Pt3Ag2Cu in P-3m1 was studied in OFR2, where its N(E) within ~0.2 eV of E$_F$ equals 0.414 states/eV per atom.

CdSn2Se2Te in P3m1 was studied in HSE06 (remark: doubtful: it includes the strain energy of another functional's geometry), where its formation energy from the elements equals -0.40 eV atom⁻¹.

As2Sb2S3Se3 in R3m was studied in PET-OMAD-S+D3(BJ) (machine-learned potential), where its formation energy from the elements equals -0.22 eV atom⁻¹.

Within HSE06+D3(BJ), Pt$_3$SnS$_8$ in C2/m, monoclinic (on the lattice of SnPt3Se8) is found to have a computed bandgap of 1.48 eV.

Within r²SCAN+D3(BJ), HfGa$_2$CdO$_6$ in P$\bar{3}$m1, trigonal is found to have an average volume per atom of 11.7 A^3/atom.

Within MACE-MPA-0 (machine-learned potential), GaNi$_2$Co in P4/mmm, tetragonal is found to have a formation energy from the elements of -0.19 eV atom⁻¹.

Within MS-PBEl, CrRbS$_2$ in R3m, rhombohedral (+2% biaxial strain in the (10-10) plane) is found to have a magnetic moment of 0.75 μB per atom.

Ge2TeSe6 in C2/m (on the lattice of Sn2TeSe6) was studied in vdW-DF-cx, where its N(E) within ~0.2 eV of E$_F$ equals 0.149 states/eV per atom.

Se in C2/c, monoclinic was studied in PET-OMAD-S+D3(BJ) (machine-learned potential), where its average volume per atom equals 23.9 A^3/atom. Experimentally, Se (P21/c) has a volume of 29.25 Å³/atom (150 K, diffraction).

Within optPBE-vdW, CuLaAs in P6$_3$/mmc, hexagonal is found to have a lowest ω$_{opt}$(Γ) (< 0 if imaginary) of 77.82 1/cm.

Within PET-OMat-S (machine-learned potential), SnNi$_6$W in P4/mmm, tetragonal (remark: without LO-TO splitting) is found to have a highest-frequency Γ mode without LO–TO splitting of 254 1/cm.

Within rVV10, Sn$_4$S$_3$SeTe$_4$ in P3m1, trigonal is found to have a lowest ω$_{opt}$(Γ) (< 0 if imaginary) of 12.58 1/cm.